DFT results

Cu2ZnAlSe4 in I-42m, Sn substituting for Al, 1 in 4 by HISS -> mean density of states in a window of roughly ±0.4 eV centred on EF 0.360 states/eV per atom
orthorhombic Ca2Ni2Zn intermetallic in No. 71, (1 0 0) surface, film 8.2 angstroms in thickness by r2SCAN-L -> mean density of states in a window of roughly ±0.2 eV centred on EF 0.582 states/eV per atom
Bi4Si3O12 in I-43d, Sc substituting for Bi, 1 in 8 by N12-SX -> theoretical width of the largest electronic gap close to EF 5.395 eV, theoretical HOMO-LUMO energy gap ΔEHL 5.395 eV; vs experiment: undoped Bi4Si3O12 (I-43d): optical gap = 4.35 eV (single crystal, transmission cut-off wavelength)
Sc2ZrIn in I-4m2, (100) surface, 6.5 Å film by DFT-LDA -> theoretical E_gap 0.0 eV